First-principles data

Q: What does PBE+D3(BJ) give for HfTiTe4 (P-3m1) (-1.5% uniaxial strain along [11-20])?
A: The a-axis length is 3.787 angstrom, the lattice constant c is 12.97 angstrom, the calculated density is 7.663 g cm⁻³, the ⟨dNN⟩ is 2.804 angstrom, the shortest center-to-vertex distance in the Ti coordination polyhedron is 2.757 angstrom and the longest Ti bond length in the first coordination shell is 2.768 angstrom.

Q: What does r2SCAN+D3(BJ) give for MoNbReS8W (Pmm2, no. 25) (-2% (010) biaxial strain)?
A: The a-axis length is 3.172 angstrom, the b is 12.01 angstrom, the lattice constant c is 5.437 angstrom, the calculated density is 6.539 g cm⁻³, the ⟨dNN⟩ is 2.392 angstrom and the shortest center-to-vertex distance in the W coordination polyhedron is 2.400 angstrom.

Task: estimate the r2SCAN meta-GGA result for ordered WGe0.5Si1.5 (I41md, no. 109).
Answer: a-axis length 4.587 angstrom, lattice constant c 15.78 angstrom, calculated density 10.49 g cm⁻³, ⟨dNN⟩ 2.600 angstrom, shortest center-to-vertex distance in the Si coordination polyhedron 2.568 angstrom and longest Si bond length in the first coordination shell 2.675 angstrom

Q: What does DFT (PBE) give for ordered K0.75Na0.25CuMoN2 (I-4m2, no. 119)?
A: The a-axis length is 7.299 angstrom, the lattice constant c is 12.40 angstrom, the calculated density is 4.475 g cm⁻³, the ⟨dNN⟩ is 2.155 angstrom and the shortest center-to-vertex distance in the N coordination polyhedron is 1.957 angstrom.

Q: What does rev-vdW-DF2 give for AsB2N (P-6m2, no. 187)?
A: The a-axis length is 3.055 angstrom, the calculated density is 3.416 g cm⁻³ and the ⟨dNN⟩ is 1.764 angstrom.

Q: What does DFT (PBE) give for chalcopyrite CuGaSe2 (I-42d, no. 122)?
A: The a-axis length is 5.688 angstrom, the lattice constant c is 11.29 angstrom, the calculated density is 5.296 g cm⁻³ and the ⟨dNN⟩ is 2.446 angstrom.
Experimentally, CuGaSe2 (I-42d) has a = 5.614, c = 11.03 Å (chalcopyrite, 298 K) and a density of 5.56 g/cm³ (chalcopyrite).

Q: What does DFT (PBEsol) give for MgHf2O5 (Cmcm) (at 2.5 GPa)?
A: The a-axis length is 3.919 angstrom, the b is 10.21 angstrom, the lattice constant c is 10.29 angstrom, the calculated density is 7.441 g cm⁻³, the ⟨dNN⟩ is 2.001 angstrom and the shortest center-to-vertex distance in the O coordination polyhedron is 1.960 angstrom.

Q: What does DFT (PBEsol) give for C1b MnNiSb (under 15 GPa pressure)?
A: The a-axis length is 5.639 angstrom, the calculated density is 8.720 g cm⁻³, the ⟨dNN⟩ is 2.442 angstrom, the shortest center-to-vertex distance in the Mn coordination polyhedron is 2.442 angstrom, the longest Mn bond length in the first coordination shell is 2.442 angstrom and the dilatation ΔV/V is -9.025 %.
Measurements on MnNiSb (F-43m) at ambient pressure find a = 5.93 Å (single crystal). Measurements on MnNiSb (C1_b half-Heusler, F-43m) at ambient pressure find a density of 7530 kg/m³.

Task: estimate the DFT (PBE) result for Al4Cu2NiPt (Pmmm, no. 47) (-2% (001) biaxial strain).
Answer: a-axis length 2.944 angstrom, b 5.808 angstrom, lattice constant c 6.202 angstrom, calculated density 7.654 g cm⁻³, ⟨dNN⟩ 2.558 angstrom and shortest center-to-vertex distance in the Al coordination polyhedron 2.531 angstrom

Q: What does DFT-LDA give for Ga3HfNi12 (P4/mmm, no. 123) (-1% (001) biaxial strain)?
A: The a-axis length is 3.517 angstrom, the lattice constant c is 14.12 angstrom, the calculated density is 10.38 g cm⁻³, the ⟨dNN⟩ is 2.462 angstrom, the shortest center-to-vertex distance in the Ni coordination polyhedron is 2.453 angstrom and the longest Ni bond length in the first coordination shell is 2.574 angstrom.

Q: What does rVV10 give for Cr3O12W (Pm, no. 6)?
A: The a-axis length is 4.115 angstrom, the b is 3.524 angstrom, the lattice constant c is 13.44 angstrom, the calculated density is 4.530 g cm⁻³, the ⟨dNN⟩ is 1.689 angstrom and the β angle of the conventional unit cell is 90.25 degrees.

Q: What does DFT (PBEsol) give for HgS2SeZn2 (Imm2, no. 44)?
A: The a-axis length is 3.930 angstrom, the b is 11.95 angstrom, the lattice constant c is 5.640 angstrom, the calculated density is 5.947 g cm⁻³ and the ⟨dNN⟩ is 2.378 angstrom.

Task: estimate the DFT (PBEsol) result for ordered GaP0.5As0.5 (Cm, no. 8).
Answer: a-axis length 13.18 angstrom, b 3.915 angstrom, lattice constant c 11.13 angstrom, calculated density 4.727 g cm⁻³, ⟨dNN⟩ 2.360 angstrom and β angle of the conventional unit cell 115.8 degrees

Q: What does DFT (PBEsol) give for θ-Ni2Si (under 5 GPa pressure)?
A: The a-axis length is 3.846 angstrom, the lattice constant c is 4.874 angstrom, the calculated density is 7.737 g cm⁻³, the ⟨dNN⟩ is 2.293 angstrom, the shortest center-to-vertex distance in the Si coordination polyhedron is 2.221 angstrom and the longest Si bond length in the first coordination shell is 2.533 angstrom.
As measured, Ni2Si (θ (Ni2In type), P63/mmc) at ambient pressure has a = 3.805, c = 4.89 Å. As measured, Ni2Si (θ, hexagonal, high-temperature, P63/mmc) at ambient pressure has a density of 7.91 g/cm³.

Q: What does DFT (PBE) give for Sn4Se3S (Pm-3m)?
A: The a-axis length is 6.005 angstrom, the calculated density is 5.704 g cm⁻³, the ⟨dNN⟩ is 3.003 angstrom, the shortest center-to-vertex distance in the S coordination polyhedron is 3.003 angstrom and the longest S bond length in the first coordination shell is 3.003 angstrom.

Task: estimate the DFT (PBE) result for V4FeSiC2 (I4/mcm).
Answer: a-axis length 5.725 angstrom and lattice constant c 10.31 angstrom

Task: estimate the DFT (PBEsol) result for an isolated sheet of Se2SnTe2Zr (uniaxial Δa/a0 = +4.8%, with a the shortest lattice vector).
Answer: a-axis length 3.987 angstrom, b 6.842 angstrom, ⟨dNN⟩ 2.790 angstrom, thickness excluding van der Waals radii 3.626 angstrom, shortest center-to-vertex distance in the Sn coordination polyhedron 2.799 angstrom and longest Sn bond length in the first coordination shell 2.927 angstrom

Q: What does DFT (PBE) give for CdSSeSn (P4/mmm, no. 123)?
A: The a-axis length is 4.120 angstrom, the lattice constant c is 5.692 angstrom, the calculated density is 5.880 g cm⁻³, the ⟨dNN⟩ is 2.846 angstrom, the shortest center-to-vertex distance in the Sn coordination polyhedron is 2.846 angstrom and the longest Sn bond length in the first coordination shell is 2.914 angstrom.

Q: What does r2SCAN+D3(BJ) give for B5GaN6 (P-62m, no. 189) (-1.6% (11-20) biaxial strain)?
A: The a-axis length is 4.484 angstrom, the lattice constant c is 6.348 angstrom, the calculated density is 3.090 g cm⁻³, the ⟨dNN⟩ is 1.474 angstrom, the shortest center-to-vertex distance in the Ga coordination polyhedron is 1.747 angstrom and the longest Ga bond length in the first coordination shell is 1.749 angstrom.

Task: estimate the PBE+D3(BJ) result for Pt2Se6Sn (P-3m1, no. 164) (uniaxially strained by +3% along [0001]).
Answer: a-axis length 3.779 angstrom, lattice constant c 16.08 angstrom, calculated density 8.206 g cm⁻³, ⟨dNN⟩ 2.592 angstrom, shortest center-to-vertex distance in the Pt coordination polyhedron 2.524 angstrom and longest Pt bond length in the first coordination shell 2.534 angstrom

Task: estimate the PBE+D3(BJ) result for I4MnPb (R-3m, no. 166).
Answer: a-axis length 4.261 angstrom, lattice constant c 41.83 angstrom, calculated density 5.830 g cm⁻³, ⟨dNN⟩ 3.065 angstrom, shortest center-to-vertex distance in the Pb coordination polyhedron 3.204 angstrom and longest Pb bond length in the first coordination shell 3.204 angstrom

Q: What does DFT (PBEsol) give for 8H-SZn (P63mc, no. 186) (+2% (0001) biaxial strain)?
A: The a-axis length is 3.863 angstrom, the lattice constant c is 24.46 angstrom, the calculated density is 4.094 g cm⁻³, the ⟨dNN⟩ is 2.328 angstrom, the shortest center-to-vertex distance in the S coordination polyhedron is 2.326 angstrom and the longest S bond length in the first coordination shell is 2.348 angstrom.
Measurements on unstrained SZn (8H, P63mc) find a = 3.82, c = 24.96 Å. Measurements on unstrained SZn (α (hexagonal), P63mc) find a density of 4.09 g/cm³ (theoretical density).

Task: estimate the r2SCAN meta-GGA result for CaAg (Cmcm) (+1% biaxial strain in the (001) plane).
Answer: a-axis length 4.156 angstrom, b 11.43 angstrom, lattice constant c 4.578 angstrom, calculated density 4.519 g cm⁻³, ⟨dNN⟩ 3.013 angstrom and shortest center-to-vertex distance in the Ag coordination polyhedron 2.838 angstrom
As measured, CaAg (Cmcm) has a = 4.08, b = 11.48, c = 4.65 Å (diffraction, on the paper's own axes).

Task: estimate the DFT (PBEsol) result for Pt10Sn3Zn3 (Amm2, no. 38) (+1.2% (100) biaxial strain).
Answer: a-axis length 7.949 angstrom, b 7.776 angstrom, lattice constant c 8.177 angstrom, calculated density 16.45 g cm⁻³, ⟨dNN⟩ 2.685 angstrom and shortest center-to-vertex distance in the Zn coordination polyhedron 2.625 angstrom

Q: What does DFT (PBE) give for Cd2MnO6Ti (P4/mmm, no. 123)?
A: The a-axis length is 3.842 angstrom, the lattice constant c is 7.613 angstrom, the calculated density is 6.261 g cm⁻³ and the ⟨dNN⟩ is 2.047 angstrom.

Q: What does DFT (PBE) give for W6Co16Ge6Si (Fm-3m)?
A: The a-axis length is 11.22 angstrom.

Q: What does rev-vdW-DF2 give for SnGeSSe (Pmc21) (+1% biaxial strain in the (001) plane)?
A: The a-axis length is 3.953 angstrom, the b is 4.539 angstrom, the lattice constant c is 10.93 angstrom, the calculated density is 5.120 g cm⁻³, the ⟨dNN⟩ is 2.577 angstrom and the shortest center-to-vertex distance in the Ge coordination polyhedron is 2.518 angstrom.

Q: What does DFT-LDA give for Ni6Pt (C2/m, no. 12) (FM ordering)?
A: The a-axis length is 10.61 angstrom, the b is 2.537 angstrom, the lattice constant c is 6.052 angstrom, the calculated density is 11.95 g cm⁻³, the ⟨dNN⟩ is 2.420 angstrom and the β angle of the conventional unit cell is 111.0 degrees.

Q: What does DFT (PBE) give for C3Hf4N3Zr2 (Cm, no. 8) (+2.4% (010) biaxial strain)?
A: The a-axis length is 17.38 angstrom, the b is 3.231 angstrom, the lattice constant c is 5.800 angstrom, the calculated density is 10.54 g cm⁻³, the ⟨dNN⟩ is 2.295 angstrom and the shortest center-to-vertex distance in the Zr coordination polyhedron is 2.304 angstrom.

Q: What does DFT (PBEsol) give for HfNbSe8Zr2 (R3m, no. 160) (under 4 GPa pressure)?
A: The a-axis length is 4.850 angstrom, the lattice constant c is 34.79 angstrom, the calculated density is 7.630 g cm⁻³ and the ⟨dNN⟩ is 2.629 angstrom.

Q: What does DFT (PBE) give for ordered Sn0.25Ge0.25Si0.5O2 (P1, no. 1)?
A: The a-axis length is 5.146 angstrom, the b is 5.157 angstrom, the lattice constant c is 7.415 angstrom, the calculated density is 3.168 g cm⁻³, the ⟨dNN⟩ is 1.691 angstrom and the shortest center-to-vertex distance in the Sn coordination polyhedron is 1.955 angstrom.

Task: estimate the DFT (PBEsol) result for Au4FN (P-43m, no. 215) (under 10 GPa pressure) (remark: doubtful).
Answer: a-axis length 4.673 angstrom, ⟨dNN⟩ 1.971 angstrom and shortest center-to-vertex distance in the Au coordination polyhedron 1.945 angstrom